Formula & Space group & System & Functional & V/N [Å^3/atom] & measured \\
\hline
V$_3$Sb$_2$ & R$\bar{3}$m, rhombohedral & +2% (0001) biaxial strain & r2SCAN & 18 & - \\
HfSnGe$_4$Si$_2$O$_{16}$ & Cm, monoclinic & - & PET-OMAD-S (machine-learned potential) & 10 & - \\
α-silicon nitride & - & -2% (0001) biaxial strain & GFN1-xTB (tight binding) & 11 & unstrained Si3N4 (P31c): volume = 10.49 Å³/atom (diffraction) \\
ordered Ga$_{0.25}$Al$_{0.75}$N & R$\bar{3}$m, rhombohedral & -0.75% (11$\bar{2}$0) biaxial strain & MACE-MPA-0 (machine-learned potential) & 9 & - \\
Nb$_5$Pt$_3$Si$_8$ & Pm, monoclinic & - & rev-vdW-DF2 & 15 & - \\
Ca$_3$Ga & Fm$\bar{3}$m, cubic & - & PBEsol & 29 & - \\
CaPbTi$_2$O$_6$ & P4/mmm, tetragonal & - & PBEsol+U & 12 & - \\
Cs$_2$TlInF$_6$ & Fm$\bar{3}$m, cubic & - & PET-OMat-S (machine-learned potential) & 22 & - \\
SrCo$_2$ZrO$_6$ & P4/mmm, tetragonal & at p = 3 GPa & PET-MAD-S 1.6 (machine-learned potential) & 10 & - \\
Li$_2$AgAl$_3$O$_6$ & C2/m, monoclinic & - & PBE & 9 & - \\
pyrite-type cobalt ditelluride & - & - & PBEsol & 20 & CoTe2 (Pnnm): volume = 21.60 Å³/atom (diffraction) \\
SnSi5C6 & Cm & -3% biaxial strain in the (001) plane & SevenNet-l3i5 (machine-learned potential) & 11 & - \\